Within HSE06 hybrid DFT, RbKPb2S3 (space group P-1) is found to have a calculated lowest direct bandgap of 2.62 eV.
Within HSE06 hybrid DFT, SrNb2O6 (space group Pmm2) is found to have a calculated lowest direct bandgap of 3.90 eV and a ρ of 4.99 g/cm³. In experiments on SrNb2O6 (P21/c), the band gap is 4.18 eV (powder, UV-vis diffuse reflectance absorption edge). In experiments on SrNb2O6 (monoclinic, P21/c), the density is 5.11 g/cm³ (298 K).
Within r2SCANh, Ba4PbO5 (space group I4) is found to have a calculated lowest direct bandgap of 3.66 eV, a calculated energy gap including spin-orbit interaction of 3.30 eV and a ρ of 6.77 g/cm³.
Within HSE06 hybrid DFT, ZnGa2SnAs4 (space group I-42m) is found to have a calculated lowest direct bandgap of 0.96 eV.